When AlCu11 (C2/m) is calculated with r²SCAN, the mean distance from the Al site to its 12 nearest neighbours is 2.554 Å. We ran r²SCAN on NaBaCdSb (F-43m) and found that its bulk modulus is 26 GPa. When tetragonal InScB2N4 (I-42m) is calculated with DD-r2SCANH, the theoretical band gap is 3.44 eV. In the lab, HgS (P3121) shows a band gap of 2.0 eV (red form). We ran PBEsol+D3(BJ) on rock-salt mercury sulfide (Fm-3m) and found that its theoretical band gap is 0.00 eV. When triclinic hafnium zirconium oxide (HfZr3O8) (P1) (+1.5% biaxial (001) strain at constant perpendicular cell length) is calculated with r²SCAN, the hole mass (harmonic mean over directions) is 1.841 m_e, the energy relative to the unstrained cell is 7.796 meV/atom and the mean in-plane stress, positive in tension is 7.696 GPa. We ran r²SCAN on rhombohedral potassium rhenium bromide (KReBr6) (R-3) (-3% (0001) biaxial strain) and found that its lattice constant a is 6.776 Å, its lattice constant c is 19.47 Å, its density is 4.535 g/cm³, its mean distance to the nearest neighbour is 2.581 Å, its shortest distance from Br to its first shell of neighbours is 2.479 Å and its longest distance from Br to its first shell of neighbours is 2.479 Å. When rhombohedral Cd3Hg2SeTe4 (R3m) is calculated with r²SCAN, the formation energy is -0.43 eV/atom. Measurements on unstrained MnPd (Pm-3m) find a volume of 15.63 Å³/atom (diffraction). When B2 MnPd (Pm-3m) (+1.2% biaxial strain in the (001) plane) is calculated with PET-OMat-S (machine-learned potential) (remark: not the ground state), the volume is 15.2 Å³/atom. When orthorhombic IrPtCuAl3 intermetallic (Pmm2) is calculated with PET-OMat-S (machine-learned potential), the lowest optical phonon at the zone centre (negative if imaginary) is -140.4 cm⁻¹. We ran B3LYP on orthorhombic cesium lanthanum cadmium telluride (CsLaCdTe3) (Cmcm) (+0.75% strain applied along the [100] axis) and found that its theoretical smallest direct gap is 2.864 eV. When tetragonal MgHgGe2P4 (I-4) (-2.4% strain applied along the [001] axis) is calculated with LAK, the median energy of the optical transitions is 4.499 eV. When Hf4CuNi3Ge8 (I-42m) is calculated with PBEsol, the density of states within about 0.4 eV of the Fermi level is 0.569 states/eV per atom. We ran SevenNet-l3i5 (machine-learned potential) on GdCuO2 (R-3m) (remark: without LO-TO splitting) and found that its highest zone-center phonon is 644 cm-1. When tetragonal LuZnSn2 intermetallic (P4/nmm) is calculated with PBEsol, the bulk modulus is 72 GPa. We ran PBEsol on monoclinic bismuth hafnium zirconium nitride (BiHfZr2N4) (P2/m) and found that its density of states within about 0.2 eV of the Fermi level is 0.344 states/eV per atom, its shear modulus (Hill average) is 102.1 GPa, its Young's modulus (Hill average) is 260.9 GPa, its Poisson's ratio (Hill average) is 0.277, its longitudinal speed of sound in a polycrystal is 5.732 km/s and its transverse speed of sound in a polycrystal is 3.183 km/s. We ran SevenNet-l3i5 (machine-learned potential) on hexagonal CeZnMg intermetallic (P6_3/mmc) and found that its formation energy is -0.16 eV/atom.